Computed values

A Zr-for-Gd substitution (Zr$_{Gd}$) in Gd$_2$Ti$_2$O$_7$ (Fd$\bar{3}$m, #227) (1 in every 8 substituted) was studied in GGA-PBEsol, where its computed largest gap near E$_F$ equals 2.799 eV and its computed ε(lowest unoccupied) − ε(highest occupied) equals 0.000 eV. When undoped Gd2Ti2O7 (cubic pyrochlore, Fd-3m) is measured, the band gap is 3.5 eV.

Within r²SCAN, a Pb-for-In substitution (Pb$_{In}$) (site 1 of 3) in In$_5$GaSb$_6$ (Pmm2, #25) (1 in every 20 substituted) is found to have a unit-cell edge length a of 4.594 Å, a lattice constant b of 13.85 Å, a unit cell dimension c of 6.496 Å, an average distance from the impurity site to the 4 nearest atoms of 2.961 Å and a change in average atomic volume of 0.872 %.

A Mo-for-Ta substitution (Mo$_{Ta}$) in TaRh (P4/nmm, #129) (1 in every 16 substituted) was studied in r²SCAN, where its average DOS within approximately ±0.4 eV of the Fermi level equals 0.806 states/eV per atom.

the YNi$_2$Zn$_4$ (001) surface (P4$_2$/mnm, #136) (slab thickness = 10.1 Å) was studied in DFT-LDA, where its workfunction equals 4.49 eV.

Within HSE, a Fe-for-Pt substitution (Fe$_{Pt}$) in Pt$_2$Sn$_3$ (P6$_3$/mmc, #194) (8.33% Fe doping) (remark: doubtful: differences from other cells or methods may come from unequal k-meshes, smearings or other settings) is found to have an average DOS within approximately ±0.4 eV of the Fermi level of 0.243 states/eV per atom.

Within DFT-LDA, the (100) surface of KLiZnTe2 (C2/m) (18.0 Å film) (remark: doubtful: it includes the strain energy of another functional's geometry) is found to have a surface energy σ of 0.42 J m⁻².

A neutral Bi monovacancy (v$_{Bi}$) in alpha-PbBiVO$_5$ (cell size N$_{atoms}$ = 32) was studied in DD-r²SCANH, where its computed ε(lowest unoccupied) − ε(highest occupied) equals 1.744 eV, its total spin magnetic moment of the cell equals 1 μ_B and its largest single-site spin moment (m$_{max}$) equals 0.265 μ_B.

A neutral Si monovacancy (V$_{Si}$) (site 5 of 6) in GeSi$_5$ (C2, #5) (germanium-rich, 48 atoms/cell) was studied in HSE (remark: doubtful: it includes the strain energy of another functional's geometry), where its formation enthalpy equals 3.99 eV.

Within PET-MAD-S 1.6+D3(BJ) (machine-learned potential), Al substituting for Pb in CaPb4S5 (I4/m) (1 in 12) is found to have an energy of substitution of 0.11 eV.

Within r²SCAN+SOC, LaYAsSb (R3m, #160) (remark: doubtful: it includes the strain energy of another functional's geometry) is found to have a formation enthalpy of -1.64 eV/atom.

A Ge-for-Ga substitution (Ge$_{Ga}$) (next to 4 As) in In$_2$Ga$_2$As$_3$Sb (Pmm2, #25) (1 in every 8 substituted) was studied in r²SCAN (remark: doubtful: the k-mesh, or the interpolation on it, may be too coarse), where its average distance from the impurity site to the 4 nearest atoms equals 2.536 Å.

Within SevenNet-l3i5+D3(BJ) (machine-learned potential), a neutral F interstitial (F$_{i}$) in Ga$_5$AlN$_6$ (Pmm2, #25) (48-atom simulation cell, with respect to the elemental phases) is found to have a formation enthalpy of -0.08 eV.

A neutral In monovacancy (V$_{In}$) (site 2 of 5) in In$_5$AlN$_3$As$_3$ (Cm, #8) (cell size N$_{atoms}$ = 36) was studied in HSE, where its average DOS within approximately ±0.4 eV of the Fermi level equals 0.149 states/eV per atom.

Fe$_5$Ge (P$\bar{3}$m1, #164) was studied in GGA-PBEsol, where its cell volume per atom equals 11.1 Å³/atom.

Within GGA-PBEsol, Mo$_5$Ir$_4$Rh (P4/mmm, #123) is found to have a formation enthalpy of -0.28 eV/atom.

A sheet of 3R-WS2 (R3m) (2 layers) was studied in GW (G0W0@r²SCAN), where its computed band gap equals 2.19 eV. Experimentally, WS2 (R3m) has a band gap of 2.38 eV (nanostructure, 1 layer, 295 K, scanning tunnelling spectroscopy).

The (010) surface of In4HgTe3 (P2/c) (8.7 Å film) was studied in r²SCAN, where its workfunction equals 4.71 eV.

Within HSE, ZrMnIrGe (F-43m) is found to have a directionally averaged hole effective mass (harmonic mean) of 0.295 m_0.

Within MS1, Be2SnSiAs4 (I-4) is found to have an electron band mass of 0.31 m_0.

Within PBEsol0, a neutral Cu monovacancy (V$_{Cu}$) in KH$_3$Cu$_2$Se$_2$O$_{10}$ (C2/m, #12) (cell size N$_{atoms}$ = 36) is found to have a computed ε(lowest unoccupied) − ε(highest occupied) of 2.220 eV, a total spin magnetic moment of the cell of 1 μ_B and a largest single-site spin moment (m$_{max}$) of 0.787 μ_B.

Within r²SCAN, ScNiZn$_4$ (Pmma, #51) is found to have an average DOS within approximately ±0.4 eV of the Fermi level of 0.459 states/eV per atom.

Within r²SCAN, the KNaC$_2$ (010) surface (Pnma, #62) (slab thickness = 5.4 Å) is found to have a computed lowest direct band-gap energy E$_{dir}$ of 3.713 eV.

Within LAK, the half-Heusler ZrPdGe (110) surface (F$\bar{4}$3m, #216) (slab thickness = 10.8 Å) (remark: doubtful: it includes the strain energy of another functional's geometry) is found to have a surface energy σ of 1.80 J m⁻².

Within MS-PBEl, a Ta-for-Ti substitution (Ta$_{Ti}$) in Ti$_4$CrGa$_3$ (I4/mmm, #139) (1 in every 16 substituted) (remark: doubtful: it includes the strain energy of another functional's geometry) is found to have an energy of substitution of 0.75 eV.

Within DFT-LDA, the neutral Cu self-interstitial (Cu$_{i}$) in LaCu$_2$Zn$_2$ (I4/mmm, #139) (cell size N$_{atoms}$ = 25) is found to have an average DOS within approximately ±0.4 eV of the Fermi level of 0.597 states/eV per atom.

TiSnPtS$_6$ (R3, #146) was studied in mTASK, where its computed lowest direct band-gap energy E$_{dir}$ equals 1.715 eV.

Within vdW-DF3-opt1, Sc$_2$CuGe$_2$ (C2/m, #12) (remark: doubtful: it includes the strain energy of another functional's geometry) is found to have a formation enthalpy of -0.74 eV/atom.

Within r²SCAN, a Cd-for-Sc substitution (Cd$_{Sc}$) in Y$_2$ScN$_3$ (Cmc2$_1$, #36) (25% Cd doping) (remark: doubtful: the moment doesn't fit the electron count, so bands are partly filled on this k-mesh) is found to have a computed largest gap near E$_F$ of 1.412 eV and a computed ε(lowest unoccupied) − ε(highest occupied) of 0.000 eV.

Sr$_2$Ag (Pnma, #62) was studied in r²SCAN, where its average DOS within approximately ±0.4 eV of the Fermi level equals 0.768 states/eV per atom.

Within mBEEF, the (010) surface of La5Sn2Ge (Pbam) (12.7 Å film) is found to have a computed band gap of 0.00 eV.

The (100) surface of IrSnSe (P21/c) (11.8 Å film) was studied in r²SCAN, where its surface energy σ equals 1.18 J m⁻².

Within r²SCAN, a Nb-for-Al substitution (Nb$_{Al}$) in τ-MnAl (12.5% Nb doping) is found to have a unit-cell edge length a of 3.051 Å, a unit cell dimension c of 3.070 Å, an average distance from the impurity site to the 12 nearest atoms of 2.788 Å and a change in average atomic volume of 6.720 %.